crystal; space group; system; method; atomic volume [Å³/atom]; expt.
RuNiPt₂ intermetallic; Fm-3m, No. 225; -; PET-OMat-S (machine-learned potential); 14; -
YRuAl intermetallic; P-62m, No. 189; -; HSE06; 19; -
ordered InAs₀.₈Sb₀.₂; I-4, No. 82; -; GFN1-xTB (tight binding); 29; -
CaPtCu₂ intermetallic; R3m, No. 160; -; LDA; 18; -
Rb2NbSeBr4Cl; I4mm; -; r²SCAN; 33; -
ZrIr2Zn; P4/mmm; +1.5% biaxial strain in the (110) plane; r²SCAN; 16; -
AcLaTl₂Se₂S₂; P2/m, No. 10; -; SevenNet-l3i5 (machine-learned potential); 32; -
K₄ZnBi₂ intermetallic; R-3m, No. 166; -; GGA-PBEsol; 44; K4ZnBi2 (C2221): volume = 40.82 Å³/atom (293 K, diffraction)